First-principles data

B4CCl6O (space group R3m), +1.5% [0001]/[11-20] shear strain
functional: rMS-RPBEl
computed minimum vertical band gap: 4.564 eV

NaSe2Ti (space group C2/c)
functional: PET-OMat-S (machine-learned potential)
frequency of the lowest Γ-point optical mode (negative values denote imaginary frequencies): 53.19 cm⁻¹

titanium nitride bromide (space group R-3m)
functional: rev-vdW-DF2
compression modulus: 54 GPa

Ga3In3P2Sb4 (space group Cm), under biaxial strain of +3% in the (001) plane, other dimensions fixed
functional: PBEsol
computed VBM–CBM gap: 0.00 eV

C5H5N3Te (space group P-1)
functional: MS1
remark: doubtful
hole eff. mass (directional harmonic avg.): 2.067 m0

cesium hexafluoromanganate(IV) (space group P-3m1)
functional: LDA
remark: doubtful
average electron effective mass: 7.06 m0

IrRu3Zr2 (space group R-3m)
functional: PET-OMat-S (machine-learned potential)
arithmetic mean of the Voigt and Reuss shear moduli: 75.22 GPa
isotropic Young's modulus in the Voigt–Reuss–Hill (VRH) scheme: 202.8 GPa
C11: 329.6 GPa
C12: 184.3 GPa
C13: 158.8 GPa
C33: 343.8 GPa

gamma-molybdenum monocarbide, +3.6% [0001]/[11-20] shear strain
functional: r2SCAN
density of states within about 0.2 eV of the Fermi energy: 0.200 states/eV per atom
Fermi-surface average of vF: 5.782 10⁵ m/s
strain energy Es: 11.06 meV/atom
shear stress: 9.484 GPa

MgS5Sr4 (space group I4/mmm)
functional: HSE06
computed VBM–CBM gap: 3.24 eV

ZrSn2S3Se3 (space group Cm)
functional: MACE-MPA-0+D3(BJ) (machine-learned potential)
frequency of the lowest Γ-point optical mode (negative values denote imaginary frequencies): 33.18 cm⁻¹

Pb2SeBr2 (space group R-3m), -1.2% uniaxial strain along [1-100]
functional: r2SCAN+rVV10
average electron effective mass: 0.28 m0

GeRhSc (space group P-62m), uniaxial strain ε = +0.8% along [11-20]
functional: SevenNet-l3i5 (machine-learned potential)
strain energy Es: 0.373 meV/atom
tension-positive uniaxial stress: 0.888 GPa

Au2MgSe4Si (space group I-42m)
functional: HSE06
volume: 24.7 Å3/atom

Cu2In2Pd3 (space group R-3m), under biaxial strain of -0.5% in the (0001) plane
functional: r2SCAN
volume: 15.7 Å3/atom

CHf2Mg2 (space group R-3m)
functional: rMS-RPBEl
volume: 20.0 Å3/atom

SrCa3Po4 (space group Pm-3m), +1.5% biaxial strain in the (110) plane
functional: HSE06
computed minimum vertical band gap: 2.124 eV
median energy of optical transitions: 5.119 eV
strain energy Es: 4.292 meV/atom
average in-plane stress (σxx + σyy)/2 (tensile > 0): 0.880 GPa

Ba2InOSr (space group P4/mmm)
functional: MACE-MPA-0 (machine-learned potential)
arithmetic mean of the Voigt and Reuss shear moduli: 21.17 GPa
isotropic Young's modulus in the Voigt–Reuss–Hill (VRH) scheme: 52.64 GPa
C11: 54.20 GPa
C12: 17.78 GPa
C13: 25.99 GPa
C33: 62.63 GPa

cerium monosilicide (space group Pnma), uniaxial strain ε = -1.6% along [010]
functional: PBEsol+SOC
net magnetic moment μ: 0.22 μB/atom
measured: unstrained CeSi (orthorhombic FeB-type, Pnma): saturation moment per atom 0.875 μB (single crystal)

δ-AuSn (space group P63/mmc), -1% biaxial strain in the (0001) plane
functional: CHGNet 0.3.0 (machine-learned potential)
volume: 23.9 Å3/atom
measured: unstrained AuSn (P63/mmc): volume 22.35 Å³/atom (diffraction)

Bi2O5S (space group Cm), under 5 GPa pressure
functional: PBEsol
remark: doubtful: it relaxed to a cell whose proportions differ from the given one's by over 8%
volume: 13.0 Å3/atom

RuPd3Ni2Si3 (space group Amm2)
functional: PBEsol+SOC
density of states within about 0.2 eV of the Fermi energy: 0.500 states/eV per atom

AlIn5P5Sb (space group Pmm2), uniaxial strain ε = +1% along [100]
functional: r2SCAN
volume: 26.2 Å3/atom

AsCd3Cl3 (space group Pm)
functional: r2SCAN
compression modulus: 14 GPa

S3Se5Ti3V (space group P3m1), uniaxial strain ε = +3% along [1-100]
functional: BEEF-vdW
density of states within about 0.4 eV of the Fermi energy: 0.503 states/eV per atom
spin polarization ratio near the Fermi energy: -0.97 %
highest spin moment of any atom: 1.108 Bohr magnetons